According to r2SCAN, La2GaN2 (P21/m) has a volume of 18.4 Å³/atom.

According to a fit to the RPA's screening (on r2SCAN's bands), AgTiO2F (Ima2, orthorhombic) has an inverse range of the screening of 1.45 Å⁻¹.

According to r2SCAN, Fe8AuAl (Pmma, orthorhombic) has a volume of 12.5 Å³/atom.

At the HSE06 level, Li2ZnZr2N4 (Pm, monoclinic) shows a formation energy of -1.13 eV/atom.

At the r2SCAN level, the (100) surface of Na2ZnTiS4 (I-4) shows a surface energy of 0.38 J/m2.

At the HSE06 level, Tl2SrTe2 (R-3m, rhombohedral) shows a calculated band gap of 1.49 eV.

At the r2SCAN level, He at an interstitial site in Sc6(CN2)3N4 (C2/m, monoclinic) shows a binding energy of one added He atom of -0.52 eV, a volume that one added He atom takes up of 2.9 Å³ and a change of the cell's net moment with one He atom added of 0.00 μB.

At the HSE06 level, LaBiOS2 (Pmn21, orthorhombic) shows a calculated least direct gap of 1.31 eV. In the lab, LaBiOS2 (tetragonal layered, CeOBiS2 type, P4/nmm) shows a band gap of 1.0 eV (powder, diffuse reflectance).

According to r2SCAN, Rh5Ru2O12 (P-1) has a density of 7.42 g/cm³, an energy above competing phases of 74 meV/atom, a cohesive energy of 4.83 eV/atom and a states at Fermi level of 0.19 per eV per atom.

According to RPBE, the (100) face of Li8Mg (I4/mmm, tetragonal) has an adsorption energy of N by RPBE of -0.69 eV.

According to HSE06, W3Mo2O15 (Cc) has a calculated band gap of 3.58 eV.

At the r2SCAN level, NpNbC2 (R-3m, rhombohedral) shows a density of 11.21 g/cm³, an energy above competing phases of -50 meV/atom, a cohesive energy of 7.04 eV/atom and a states at Fermi level of 0.45 per eV per atom.